DFT results

wolframite-type NiMoO4 by r²SCAN+U+rVV10 => largest atomic moment 1.68 μB, magnetisation 0.00 T, lead of parallel spins over the best other order -11 meV per magnetic atom; vs experiment: NiMoO4 (C2/m): ordered moment = 1.62 μB (for Ni, 1.5 K, neutron powder diffraction)
Mo3(P2O7)2 [P-1] by r2SCAN => largest atomic moment 2.45 μB, magnetisation 0.00 T, lead of parallel spins over the best other order -8 meV per magnetic atom
MgAu2SnO4 [C2/c] by HSE06 => calculated least direct gap 1.39 eV, calculated band gap with spin-orbit coupling 1.30 eV, density 9.31 g/cm³, energy above competing phases 28 meV/atom
Y15Zr2N19 [P4/mmm] by r2SCAN => mean surface energy of the equilibrium shape 0.66 J/m², share of the equilibrium shape on its main form of face 59 %, flatness of the equilibrium shape 2.9, elongation of the equilibrium shape 1, sphericity of the equilibrium shape 0.71, formation energy of a 5 nm particle -1.715 eV per atom